DFT results

Calculations on a 2D form of Hf$_{3}$SnSe$_{2}$S$_{6}$ (in-plane ε$_{xx}$ = ε$_{yy}$ = +0.75%) with PBEsol yield a strain energy of 1.174 meV per atom and an average in-plane stress (tensile positive) of 0.651 N/m.

Calculations on Ga$_{5}$AlP$_{5}$As [Cm] with LDA (remark: doubtful) yield an electron effective mass of 0.24 mₑ.

Calculations on CdCoO2 [P-4m2] (-0.5% uniaxial strain along [110]) with PBE yield a maximum local spin moment of 2.518 Bohr magnetons.

With PBEsol, we obtain for Pt$_{3}$Ge$_{2}$ [Cmcm] (-2.4% axial strain in the [010] direction) a maximum first-shell Pt–neighbour separation r$_{max}$ of 2.937 Å and an average transverse strain of 1.022 %.

Calculations on NbMoSSe$_{3}$ [P3m1] (-1% axial strain in the [1$\bar{1}$00] direction) with PBE+D3(BJ) yield an atomic volume of 19.6 Å3/atom.

With MACE-MPA-0 (machine-learned potential), we obtain for TaMn6Al3As3 [P-6m2] (-3.6% biaxial strain in the (0001) plane) a strain energy of 23.15 meV per atom and an average in-plane stress (tensile positive) of -8.263 GPa.

With PBE+D3, we obtain for LiCl [P63mc] (remark: doubtful: it includes the strain energy of another functional's geometry) a ΔE relative to the B1 phase of 0.99 meV per atom.

With rigid-ion Morse (force field), we obtain for GeSiO4 [P312] (remark: doubtful) an atomic volume of 18.9 Å3/atom.

With PET-MAD-S 1.6 (machine-learned potential), we obtain for fcc Sn a total energy with respect to the diamond structure of 240.7 meV per atom.

Calculations on beta-MnO$_{2}$ ((001) biaxial strain, ε$_{∥}$ = -1.5%, ε$_{⊥}$ = 0) with PBEsol yield an average nearest-neighbor distance of 1.849 Å, a shortest Mn–neighbor distance in the first coordination shell of 1.849 Å and a maximum first-shell Mn–neighbour separation r$_{max}$ of 1.855 Å.

With MACE-MPA-0 (machine-learned potential), we obtain for Fe$_{3}$Co$_{3}$AsP$_{2}$ [Pm] (remark: without LO-TO splitting) a highest Γ-point phonon frequency of 400 cm^-1.

Calculations on ordered TlGaSe$_{0.5}$Te$_{1.5}$ [Cmcm] with PET-OMat-S (machine-learned potential) yield an enthalpy of formation of -0.42 eV per atom.

Calculations on ScIn2GaO6 [R3] with r2SCAN yield an electron effective mass of 0.31 mₑ.

Calculations on AlSb [F$\bar{4}$3m] (uniaxial strain ∥ [001]: +3%, transverse dimensions constant) with PBEsol yield an average nearest-neighbor distance of 2.692 Å, a shortest Sb–neighbor distance in the first coordination shell of 2.692 Å and a maximum first-shell Sb–neighbour separation r$_{max}$ of 2.692 Å.

With GW (G0W0@PBE), we obtain for ScVAs$_{2}$Br$_{2}$ [Pm] (+1.5% axial strain in the [010] direction) a theoretical E$_{g}$ (direct) of 1.103 eV.

Calculations on a 2D form of Sb$_{2}$S$_{3}$ (ε$_{xx}$ = +1.6%, other strain components zero, x ∥ shortest lattice vector) with PBE yield an electron affinity of 5.32 eV.

Calculations on GdNi$_{12}$B$_{6}$ [R$\bar{3}$m] with PBE+U yield an atomic volume of 10.1 Å3/atom.

With LAK, we obtain for SnBr$_{4}$ [P2$_{1}$/c] (remark: doubtful) a directional harmonic mean hole mass ⟨1/m$_{h}$*⟩⁻¹ of 1.376 mₑ.

With optB88-vdW, we obtain for ordered Ba$_{0.5}$Sr$_{0.5}$ZrTe$_{3}$ [P$\bar{6}$m2] a density of states within about 0.2 eV of the Fermi energy of 0.411 states/eV per atom.

With LDA, we obtain for Cr$_{2}$S$_{3}$ [R$\bar{3}$] a net spin moment of 0.00 μ_B/atom.

Calculations on VTiC$_{2}$ [P$\bar{6}$m2] with r2SCAN yield an atomic volume of 9.5 Å3/atom.

With PBE, we obtain for HfZrNb$_{3}$CN$_{4}$ [Imm2] ((001)-plane biaxial strain: -3%) a cell parameter a of 3.084 Å, a cell parameter along the b axis of 4.330 Å, a c lattice constant of 16.56 Å, a mass per unit volume of 9.256 g/cm3, an average nearest-neighbor distance of 2.169 Å and a shortest C–neighbor distance in the first coordination shell of 2.165 Å.

Calculations on ZrBr4 [P2/c] (+3% biaxial strain in the (001) plane) with LDA (remark: doubtful) yield an electron effective mass of 2.20 mₑ.

Measurements on Mg2As2O7 (C2/m) find a highest zone-centre phonon of 1006 cm⁻¹ (powder, highest infrared absorption maximum). With PBE, we obtain for thortveitite-type Mg$_{2}$As$_{2}$O$_{7}$ (remark: without LO-TO splitting) a highest Γ-point phonon frequency of 932 cm^-1.